Simulation summary

Q: What does MACE-MPA-0 (machine-learned potential) give for TiNb<sub>2</sub>Co [Imm2, no. 44]?
A: The bulk modulus is 181 GPa.

Task: estimate the MACE-MPA-0 (machine-learned potential) result for Nb3Ni2 [I4/mmm].
Answer: bulk modulus 173 GPa

Q: What does rVV10 give for Hf<sub>2</sub>TiSe<sub>6</sub> [R-3, no. 148] (+1.5% biaxial strain in the (0001) plane)?
A: The volume is 25 Å³ per atom.

Task: estimate the PET-MAD-S 1.6 (machine-learned potential) result for Cs<sub>5</sub>AgCl<sub>4</sub> [I4/mmm, no. 139] (-0.8% uniaxial strain along [001]) (remark: without LO-TO splitting).
Answer: highest zone-center phonon 145 cm⁻¹

Q: What does RPA@r²SCAN give for TiSi3C4 [R3m]?
A: The formation energy is -0.2 eV per atom.

Task: estimate the r2SCAN result for β-cristobalite SiO2 [I-42d] (+1% uniaxial strain along [100]).
Answer: energy relative to the unstrained cell 0.049 meV/atom and uniaxial stress, positive in tension 0.624 GPa

Q: What does r2SCAN give for Sc<sub>3</sub>InN<sub>4</sub> [Pmmm, no. 47] (+2.4% biaxial strain in the (010) plane)?
A: The energy relative to the unstrained cell is 14.94 meV/atom and the mean in-plane stress, positive in tension is 8.279 GPa.

Q: What does HSE06 give for Na<sub>2</sub>ScPS<sub>4</sub> [P2/m, no. 10]?
A: The electron effective mass is 0.28 electron masses.

Q: What does HSE06 give for Ga<sub>4</sub>NAs<sub>2</sub>Sb [I-4, no. 82]?
A: The formation energy is -0.2 eV per atom.

Task: estimate the PET-OMAD-S (machine-learned potential) result for BaZn2AgSi [I4mm].
Answer: formation energy -0.2 eV per atom

Task: estimate the rVV10 result for AlPSiS [P3m1, no. 156].
Answer: lowest optical phonon at the zone centre (negative if imaginary) 96.83 cm⁻¹

Q: What does B3LYP give for Al<sub>3</sub>As<sub>2</sub>Sb [P3m1, no. 156] (at 1 GPa)?
A: The calculated band gap is 1.7 eV.

Q: What does PBEsol give for TiNbAl<sub>4</sub> [Amm2, no. 38] (remark: without LO-TO splitting)?
A: The highest zone-center phonon is 373 cm⁻¹.

Q: What does PET-OMAD-S (machine-learned potential) give for GaAlNP [P3m1, no. 156]?
A: The formation energy is -0.5 eV per atom.

Q: What does MACE-MPA-0 (machine-learned potential) give for LiInMn2Sn2 [Imma]?
A: The bulk modulus is 41 GPa.

Q: What does HISS give for In4AlN5 [R3m]?
A: The electron effective mass is 0.16 electron masses.

Task: estimate the MACE-MPA-0 (machine-learned potential) result for BaFeRhP2 [I-4m2].
Answer: bulk modulus 77 GPa

Task: estimate the M11 result for MgO<sub>2</sub> [Pa-3, no. 205] (-1% biaxial strain in the (001) plane).
Answer: calculated band gap 12.2 eV
Experimentally, MgO2 (Pa-3) has an optical gap of 4.41 eV (nanostructure, UV-Vis absorption).

Task: estimate the HISS result for CdZn<sub>3</sub>O<sub>4</sub> [R3m, no. 160].
Answer: calculated band gap 2.4 eV
Experiment gives CdZn3O4 (alloy, P63mc) a band gap of 2.46 eV (film, near-band-edge luminescence).

Task: estimate the HSE06 result for Co<sub>4</sub>Rh [I4/m, no. 87] (+2% biaxial strain in the (001) plane, other dimensions held).
Answer: calculated band gap 0.0 eV

Q: What does PBEsol give for KNa<sub>2</sub>As [R3m, no. 160]?
A: The bulk modulus is 14 GPa.

Task: estimate the r²SCAN+SOC result for CMo<sub>2</sub> [P-3m1, no. 164].
Answer: density of states within about 0.2 eV of the Fermi level 0.472 states/eV per atom

Q: What does r2SCAN give for InGa<sub>4</sub>AlSb<sub>6</sub> [P3m1, no. 156] (-3% uniaxial strain along [11-20])?
A: The lattice constant a is 4.390 Å, the lattice constant c is 21.64 Å, the density is 5.402 g/cm³, the mean distance to the nearest neighbour is 2.659 Å, the shortest distance from Sb to its first shell of neighbours is 2.643 Å and the longest distance from Sb to its first shell of neighbours is 2.821 Å.

Task: estimate the LDA result for MoPt2 [Immm] (-0.5% uniaxial strain along [100]).
Answer: density of states within about 0.2 eV of the Fermi level 0.634 states/eV per atom and mean Fermi velocity 5.174 10⁵ m/s

Task: estimate the r²SCAN+rVV10+SOC result for Cd<sub>3</sub>ZnTe<sub>4</sub> [Amm2, no. 38].
Answer: calculated band gap 0.9 eV

Task: estimate the LDA result for Hg<sub>2</sub>Mg<sub>2</sub>Se<sub>3</sub>Te [P-4m2, no. 115] (-1.6% biaxial strain in the (100) plane) (remark: doubtful: the gap is so narrow that the bands may be crossed or inverted).
Answer: calculated smallest direct gap 0.113 eV

Q: What does vdW-DF3-opt2 give for LiGaSeS [I212121]?
A: The volume is 21 Å³ per atom.

Q: What does PBEsol give for Al<sub>2</sub>AsSb [I-42d, no. 122] (-1.2% biaxial strain in the (001) plane) (remark: without LO-TO splitting)?
A: The highest zone-center phonon is 365 cm⁻¹.

Q: What does HSE06 give for La2Ge2Te [R-3m]?
A: The volume is 28 Å³ per atom.

Task: estimate the PET-MAD-S 1.6 (machine-learned potential) result for GaAlIn2As4 (gallium aluminum indium arsenide) [P2/m].
Answer: formation energy -0.1 eV per atom

Task: estimate the r²SCAN+SOC result for Au<sub>2</sub>HPS<sub>4</sub> [P1, no. 1].
Answer: volume 24 Å³ per atom

Task: estimate the rev-vdW-DF2 result for Ti<sub>2</sub>Pt [I4/mmm, no. 139].
Answer: density of states within about 0.2 eV of the Fermi level 0.609 states/eV per atom, mean Fermi velocity 4.635 10⁵ m/s, shear modulus (Hill average) 73.76 GPa, Young's modulus (Hill average) 193.2 GPa, elastic constant C11 242.5 GPa and elastic constant C12 144.5 GPa